Simulation summary

anatase hafnium(IV) oxide(001) surface (#141), 13.1 Å thick film
functional: r2SCAN meta-GGA
electron affinity: 2.0 eV
experiment: HfO2 (phase not stated): electron affinity = 2.5 eV

Ni₂Cu₃(001) surface (#12), 12.0 Å thick film
functional: r2SCAN+rVV10
remark: doubtful
density of states within about 0.2 eV of the Fermi level: 0.846 states/eV per atom

WMoO6 (Pmc21), sheet, 2 layers
functional: HSE06@PBE
calculated band gap: 2.2 eV

ordered RuGe₀.₅Si₀.₅(100) surface (#4), 9.5 Å thick film
functional: DFT (PBEsol)
work function: 4.7 eV

SnSSe (#12), 2D form, 2-layer slab
functional: PBE+D3(BJ)
calculated band gap: 0.9 eV
experiment: SnSSe (alloy, P-3m1): band gap = 1.59 eV (nanostructure, diffuse reflectance)

Li₃MnO₂F₂ (#65)
functional: revTPSS
largest spin moment on one atom: 3.500 μB

MgSn₂Br₆(101̄0) surface (#162), 12.2 Å thick film
functional: DFT-LDA
ionization energy: 6.1 eV

SrCuO2 (Cmcm), (001) surface, 8.0 Å film
functional: DFT (PBE)
mean distance to the nearest neighbour: 2.037 Å
distance between the film's outermost nuclei: 6.132 Å
shortest distance between two atoms: 1.875 Å

perovskite potassium trifluoronickelate, point defect Bi_Ni, substitution level 1/6
functional: SCAN
remark: doubtful: the moment doesn't fit the electron count, so bands are partly filled on this k-mesh
net spin moment of the cell: 1.389 μB
largest spin moment on one atom: 1.655 μB

ordered Hf₀.₅Ti₀.₅O₂(001) surface (#12), 12.9 Å thick film
functional: r2SCAN meta-GGA
surface energy: 0.7 J/m2

fcc calcium metal(110) surface, 9.8 Å thick film
functional: r2SCAN meta-GGA
surface energy: 0.6 J/m2

CdI2-type GeI2 (P-3m1), sheet, 1 layer
functional: rev-vdW-DF2
electron affinity: 3.9 eV

hexagonal gallium monotelluride (#194), 2D form, thickness 1 layer
functional: r2SCAN+D3(BJ)
calculated band gap: 1.8 eV
experiment: GaTe (P63/mmc): smallest direct gap = 1.45 eV (film, optical transmission)

indium mononitride (InN) (#216), (110) face, 14.3 Å thick film
functional: RPBE
remark: doubtful: it includes the strain energy of another functional's geometry
surface energy: 1.1 J/m2

ordered In₀.₂₅Al₀.₇₅N(010) surface (#8), 4.8 Å thick film
functional: DFT (PBEsol)
electron affinity: 4.1 eV

Ge₂Si (#74), point defect Bi_Ge (next to 4 Ge), substitution level 1/20
functional: MACE-MPA-0 (machine-learned potential)
substitution energy: 1.1 eV